First-principles data

compound	symmetry	case	theory	remark	result	expt.
HfZrTi2O8	Pm	+2% uniaxial strain along [001], other dimensions held	GLLB-SC	-	theoretical smallest direct gap 5.987 eV	-
tetragonal platinum monosulfide	-	+0.5% biaxial strain in the (100) plane	PBE	-	theoretical band gap 0.4 eV	unstrained PtS (P42/mmc): optical gap 0.8 eV (298 K)
trigonal TaHfN	P31m	on the lattice of TaNbN	r2SCAN	-	mean distance to the nearest neighbour 2.152 Å; mean distance from the Hf site to its 3 nearest neighbours 2.180 Å	-
hexagonal tungsten disulphide	P6_3mc	-	rev-vdW-DF2	-	density of states within about 0.2 eV of the Fermi level 0.361 states/eV per atom	-
orthorhombic YScAlN3	Cmmm	-	PBEsol	-	volume 12 Å³/atom	-
rhombohedral AuNiS2	R-3m	-	PET-OMat-S (machine-learned potential)	-	elastic constant C44 15.03 GPa; highest zone-centre vibration of the computed cell 405.7 cm⁻¹; Poisson's ratio (Hill average) 0.359; longitudinal speed of sound in a polycrystal 4.041 km/s; transverse speed of sound in a polycrystal 1.894 km/s; elastic Debye temperature 243.4 K	-
hexagonal WReS2Se2	P-6m2	at 2 GPa	SCAN	doubtful	density of states at the Fermi level 0.336 states/eV per atom	-
trigonal In2NP	P3m1	+1.6% uniaxial strain along [1-100]	PBEsol	-	volume 20 Å³/atom	-
MgInAlO4	Imma	+2% uniaxial strain along [001]	SevenNet-0+D3(BJ) (machine-learned potential)	-	energy relative to the unstrained cell 1.953 meV/atom; uniaxial stress, positive in tension 2.842 GPa	-
rhombohedral Fe2Ni3	R-3m	+0.75% biaxial strain in the (0001) plane	PBEsol	-	net magnetic moment 1.4 μB/atom	unstrained Fe0.4Ni0.6 (alloy, Fm-3m): saturation moment per atom 1.45 μB
tetragonal Sc2CaS4	I4_1/amd	on the lattice of Lu2CaS4	PBE	-	mean distance to the nearest neighbour 2.681 Å; mean distance from the Sc site to its 6 nearest neighbours 2.669 Å	-
orthorhombic Zn5S3SeTe	Imm2	-	SCAN	-	mean electron effective mass 0.15 m_e	-
hexagonal MoCrTe4	P-6m2	-	rev-vdW-DF2	-	net magnetic moment 0.3 μB/atom	-
monoclinic TiPtS4	P2/m	-	PBE+D3(BJ)	-	density 5.649 g/cm³; mean distance to the nearest neighbour 2.406 Å; lattice constant a 5.447 Å; lattice constant b 3.477 Å; lattice constant c 5.765 Å; β of the conventional cell 91.81 °	-
rhombohedral KBiO2	R-3m	-	PBE	-	hole mass (harmonic mean over directions) 2.540 m_e; shear modulus (Hill average) 37.17 GPa; Young's modulus (Hill average) 94.18 GPa; elastic constant C11 135.2 GPa; elastic constant C12 45.20 GPa	-
monoclinic TaMo5	P2/m	-	PET-OMAD-S (machine-learned potential)	-	formation energy -0.1 eV/atom	-
CoNi2Cu3	Cm	-	LDA	-	net magnetic moment 0.4 μB/atom	-
tetragonal K2NaMnF6	I4/mmm	+2.4% biaxial strain in the (001) plane	PBE	-	strain normal to the (001) plane -1.255 %	-
tetragonal W3MoO12	I4mm	-1.5% biaxial strain in the (100) plane	PBE	doubtful: the gap is so narrow that the bands may be inverted	hole mass (harmonic mean over directions) 1.719 m_e	-
Ir2NiAgAl4	Cmmm	-	SevenNet-0 (machine-learned potential)	without LO-TO splitting	highest zone-center phonon frequency 364 cm-1	-
monoclinic In3AlB2N6	Cm	at 2.5 GPa	MACE-MPA-0 (machine-learned potential)	-	volume 11 Å³/atom	-
chalcopyrite magnesium silicon nitride	-	+1.5% biaxial strain in the (001) plane	PBE	-	volume 11 Å³/atom	-
V2S3Se	-	2D sheet	r2SCAN	-	net magnetic moment 0.3 μB/atom	-
kyawthuite (bismuth antimonate)	-	-1% biaxial strain in the (001) plane	PBEsol	-	static dielectric constant 21	unstrained BiSbO4 (C2/c): static permittivity 19.3 (powder, microwave dielectric measurement)
ZrSeTe	-	2D sheet	LDA	doubtful	ionization energy 5.6 eV	-
orthorhombic Ti5Nb	Pmmm	-	PET-MAD-S 1.6 (machine-learned potential)	doubtful: it relaxed to a cell whose proportions differ from the given one's by over 8%	lowest optical phonon at the zone centre (negative if imaginary) 28.49 cm⁻¹	-
hexagonal ytterbium	P6_3/mmc	-	PBEsol	doubtful	density of states within about 0.2 eV of the Fermi level 2.846 states/eV per atom	-
monoclinic KCr3O8	C2/m	spins alternating (010) planes	PBE	-	largest spin moment on one atom 2.412 μB; energy relative to the ferromagnetic start -2.79 meV per Cr atom	-
tetragonal GaBP2	P-4m2	Pmm2 order with 67% unlike pairs	PBE+D3(BJ)	doubtful: it includes the strain energy of another functional's geometry	energy relative to the P-4m2 order 9.096 meV/atom	-
ScSbSeTe2	-	2D sheet	r2SCAN	doubtful	electron affinity 5.1 eV	-
ZrCdH3	Cmcm	-	SevenNet-l3i5 (machine-learned potential)	without LO-TO splitting	highest zone-center phonon frequency 1709 cm-1	-
orthorhombic Pb3ZrHf2O9	Pmm2	-	SevenNet-l3i5 (machine-learned potential)	-	formation energy -2.5 eV/atom	-